orthorhombic stannous oxide (SnO) (Pmn2_1), +6.75% shear deformation between [100] and [001] by PET-MAD-S 1.6+D3(BJ) (machine-learned potential) → E_strain 7.732 meV atom⁻¹, shear stress τ 1.888 GPa
AgInSb (I4mm) by MACE-MPA-0 (machine-learned potential) → E_f 0.08 eV atom⁻¹
cubic Cs2KIrO6 (Fm-3m) by r2SCAN → modulus of rigidity (Hill average) 21.09 GPa, isotropic Young's modulus in the Voigt–Reuss–Hill (VRH) scheme 53.99 GPa, elastic stiffness c11 81.93 GPa, elastic stiffness c12 20.39 GPa, elastic stiffness c44 16.31 GPa
cadmoindite (In2CdS4) by revTPSS → volume 23.4 A^3/atom; vs experiment: volume = 22.48 Å³/atom (diffraction)
rhombohedral copper(I) hexafluoroantimonate (CuSbF6) (R-3) by rev-vdW-DF2 → density of electronic states g(E) within roughly 0.2 eV on either side of the Fermi level 0.444 states/eV per atom, max. atomic spin moment m_s 0.127 μ_B, ΔE relative to P3m1 -49.65 meV atom⁻¹
tetragonal Mn3FePdNi3 (P4mm) by HSE06 → calculated band-gap energy 0.00 eV
tetragonal ordered SnS0.5Se0.5 (P4/mmm) by LDA → calculated band-gap energy 0.00 eV
trigonal BaSn2Te3 (P-3m1), ordering with P-3m1 symmetry, 33% of pairs unlike by r2SCAN0 → calculated band-gap energy 1.92 eV
rhombohedral KScIn2Br6 (R3), ordering with R3 symmetry, 60% of pairs unlike by PBEsol → volume 34.8 A^3/atom
α-cadmium diphosphide, under 4 GPa pressure by PBEsol → harmonic mean of the directional hole effective masses 0.514 m0
triclinic MgCd2ZnSe4 (P1) by r2SCAN → volume 26.6 A^3/atom
monoclinic CoNi2 (C2/m), uniaxial strain ε = -2% along [010] by vdW-DF2 → magnetic moment 0.92 μB/atom
tetragonal Hf3NbO8 (P-4m2), -1.5% biaxial strain parallel to (001) by rev-vdW-DF2 (remark: doubtful: the average over energy may be far from the value at the Fermi level itself, and can even change the other way) → density of electronic states g(E) within roughly 0.4 eV on either side of the Fermi level 0.320 states/eV per atom
cubic TiMn4In (F-43m) by PET-OMat-S (machine-learned potential) → longitudinal sound speed in the polycrystalline material 5.344 km s⁻¹, v_t (polycrystal) 2.734 km s⁻¹, Θ_D (elastic) 385.2 K
BaPdO3 (P63mc), on the lattice of CaPdO3 by MGGAC → calculated band-gap energy 2.23 eV
monoclinic AuAlSnSe4 (C2), C2 ordered phase by PBEsol → volume 25.9 A^3/atom
Ag2CaSiS4 (Pmn21) by vdW-DF-C09 → calculated band-gap energy 1.99 eV
monoclinic Ti2ZrMoSe8 (P2/m) by rVV10 → volume 23.0 A^3/atom
Hf3SnC4 (Pm) by HSE06 (remark: doubtful: it includes the strain energy of another functional's geometry) → E_f 0.24 eV atom⁻¹
tetragonal PoCl2 (P4/mmm), Pmmm initial structure by PBEsol → elastic stiffness c44 -5.32 GPa, ΔE relative to P4/mmm 0.97 meV atom⁻¹
orthorhombic tungsten tetraboride (WB4) (Immm), +2.25% shear deformation between [100] and [010] by PBEsol → density of electronic states g(E) within roughly 0.2 eV on either side of the Fermi level 0.084 states/eV per atom, E_strain 4.053 meV atom⁻¹, shear stress τ 6.819 GPa
tetragonal AgAlGeO4 (I-4), -2.4% biaxial strain parallel to (001) by HLE17 → electron effective mass 0.67 m0
orthorhombic Zn3SSeTe (Imm2) by HSE06 → calculated smallest direct gap 1.896 eV
ZrS5 (Cmcm) by rev-vdW-DF2 → volume 22.1 A^3/atom